DFT results

r²SCAN predicts that a neutral Mg vacancy in MgScIr4Ga2 (P4/mmm) (32-atom cell, from the pure elements) has a formation energy of 2.9 eV.
HSE predicts that a (11-20)-oriented slab of RbPdF6 (around 8 Å in thickness, indices relative to the ordered structure's axes) has a calculated band gap of 0.0 eV.
r²SCAN+SOC predicts that a Cd-on-Zn substitution (CdZn) in tetragonal SrAu2Zn2 (I4/mmm, tetragonal) (with 10% cadmium) has a density of states within about 0.4 eV of the Fermi level of 0.388 states/eV per atom.
GGA-PBEsol gives the (1 0 0) facet of orthorhombic Zr3N2 (Immm, orthorhombic) (t_film = 9.8 Å) a work function of 3.1 eV.
GGA-PBEsol predicts that a neutral Tc monovacancy (VTc) in B20 TcSi (supercell of 32 atoms, under technetium-rich conditions) has a formation energy of 2.2 eV.
SevenNet-0 (machine-learned potential) predicts that a neutral Te monovacancy (v_Te) (next to 1 Sn and 3 V) in rhombohedral V3CrSnTe8 (R3m, rhombohedral) (26-atom supercell, referenced to the pure elements) has a formation energy of 1.2 eV.
r²SCAN gives rhombohedral YSiO (R-3m, rhombohedral) a hole mass (harmonic mean over directions) of 0.786 m_e.
GGA-PBEsol predicts that monoclinic Ti3RhCo5Ir3 (P2/m, monoclinic) has a shear modulus (Hill average) of 140.1 GPa, a Young's modulus (Hill average) of 358.3 GPa, a highest zone-centre vibration of the computed cell of 284.7 cm⁻¹, an energy of mixing from Ti3RhCo8 and Ti3RhIr8 in the P2/m structure of -13.96 meV/atom, a Poisson's ratio (Hill average) of 0.279 and a longitudinal speed of sound in a polycrystal of 6.048 km/s.
HSE gives a Pt-on-In substitution (PtIn) in monoclinic indium tantalate (with 12.5% platinum) a calculated widest gap near the Fermi level of 2.092 eV, a calculated gap between filled and empty levels of 2.092 eV, a net spin moment of the cell of 1 μB and a largest spin moment on one atom of 0.596 μB.
SevenNet-l3i5 (machine-learned potential) gives rhombohedral TaNb2Se3 (R32, rhombohedral) a volume of 19 Å³ per atom.
GGA-PBEsol gives a (110)-oriented slab of ZrNi2Ga (thickness ~8 Å, In replacing the outermost Ga atoms) a density of states within about 0.2 eV of the Fermi level of 0.662 states/eV per atom.
GGA-PBEsol predicts that a neutral Te monovacancy (VTe) in trigonal SnTe2 (tin ditelluride) (P-3m1, trigonal) (supercell of 27 atoms, under tellurium-rich conditions) (remark: doubtful) has a formation energy of 0.4 eV.
optB88-vdW predicts that the (0 1 0) facet of monoclinic Ag2CdSiS3Te (Cm, monoclinic) (t_film = 11.8 Å) (remark: doubtful: it includes the strain energy of another functional's geometry) has a surface energy of 0.5 J/m².
r²SCAN predicts that a neutral P monovacancy (VP) (4-fold site) in tetragonal La2Ir2Pt2P3 (I-4m2, tetragonal) (supercell of 36 atoms) has a mean outward shift of the defect site's first shell of neighbours of -0.059 Å and a largest shift of a host atom of 0.131 Å.
GGA-PBEsol predicts that orthorhombic Y3ScIn2N6 (Pmmm, orthorhombic) has a bulk modulus of 176 GPa.
rev-vdW-DF2 gives orthorhombic ordered Ni5AlSe1.5S0.5 (Amm2, orthorhombic) a density of states within about 0.4 eV of the Fermi level of 0.574 states/eV per atom and an energy of mixing from Ni5AlSe2 and Ni5AlS2 in the I4/mmm structure of -0.640 meV/atom.
r²SCAN gives a neutral Ga monovacancy (VGa) (12-fold site) in triclinic Rh2Ga5 (P-1, triclinic) (supercell of 28 atoms, under rhodium-rich conditions) a formation energy of 0.4 eV.
r²SCAN predicts that monoclinic LaZnGa3 (P21/m, monoclinic) has a density of states within about 0.2 eV of the Fermi level of 0.314 states/eV per atom, a shear modulus (Hill average) of 41.21 GPa, a Young's modulus (Hill average) of 103.6 GPa, a Poisson's ratio (Hill average) of 0.257, a longitudinal speed of sound in a polycrystal of 4.269 km/s and a transverse speed of sound in a polycrystal of 2.440 km/s.
r²SCAN+SOC gives a Se-on-S substitution (SeS) (site 1 of 4) in hexagonal TiMo2TaS8 (P-6m2, hexagonal) (with 4.17% selenium) a density of states within about 0.4 eV of the Fermi level of 0.296 states/eV per atom.
r²SCAN+SOC predicts that neutral interstitial Cu (Cu_i) in tetragonal La2AuCu2 (P4/mbm, tetragonal) (supercell of 30 atoms) has a density of states within about 0.4 eV of the Fermi level of 0.697 states/eV per atom.
r²SCAN+D3(BJ)-ATM predicts that a neutral Ga monovacancy (VGa) in orthorhombic Sr5Au2Ga (Fmmm, orthorhombic) (supercell of 32 atoms) has a density of states within about 0.4 eV of the Fermi level of 0.754 states/eV per atom.
r²SCAN gives orthorhombic Sc2Mn3Zn4 (Fmmm, orthorhombic) a lattice constant a of 4.762 Å, a lattice constant b of 8.352 Å, a lattice constant c of 12.93 Å, a density of 6.667 g/cm³, a mean distance to the nearest neighbour of 2.548 Å and a mean distance from Zn to its 13 nearest neighbours of 2.812 Å.
HSEsol predicts that monoclinic LiSc2RuO6 (P21/c, monoclinic) (remark: not the ground state) has a calculated widest gap near the Fermi level of 1.913 eV, a calculated gap between filled and empty levels of 1.913 eV and a largest spin moment on one atom of 1.790 μB.
optB86b-vdW gives tetragonal ordered Sn0.25Ge0.25Si0.5O2 (P-4, tetragonal) a calculated widest gap near the Fermi level of 3.800 eV and a calculated gap between filled and empty levels of 3.800 eV.
r²SCAN gives a (100)-oriented slab of YNiSiN (thickness ≈ 7 Å, indices referred to the ordered cell, Co substituted for the outermost Ni) a density of states within about 0.2 eV of the Fermi level of 0.361 states/eV per atom.
GGA-PBEsol predicts that monoclinic GeCu2O4 (C2/c, monoclinic) has a largest spin moment on one atom of 0.550 μB. When GeCu2O4 (I41/amd) is measured, the ordered moment is 0.89 μB (for Cu, roughly, at 2 K, by neutron diffraction, on a powder).
HSE predicts that tetragonal Ba2TiSnO6 (P4/mmm, tetragonal) has a volume of 13 Å³ per atom.
GGA-PBEsol predicts that neutral antisite Sn on the Si sublattice (SnSi) (site 5 of 6) in monoclinic ordered Sn0.5Si1.5GeC (Pm, monoclinic) (supercell of 32 atoms) has a density of states within about 0.4 eV of the Fermi level of 0.108 states/eV per atom.
MACE-MPA-0 (machine-learned potential) predicts that the (100) surface of TaNb7 (I4/mmm) (11.6 Å film) has a surface energy of 2.1 J/m².
r²SCAN+rVV10 predicts that the (100) surface of BeAg2SnSe4 (I-4) (5.9 Å film) has an electron affinity of 5.3 eV.
r²SCAN predicts that Ca4Al6O13 (I-43m) has a lattice constant a of 8.809 Å. In the lab, it shows a = 8.821 Å (powder diffraction).
N12 predicts that hexagonal Sc2ZrS3 (P63/mmc, hexagonal) has a density of states within about 0.4 eV of the Fermi level of 0.486 states/eV per atom.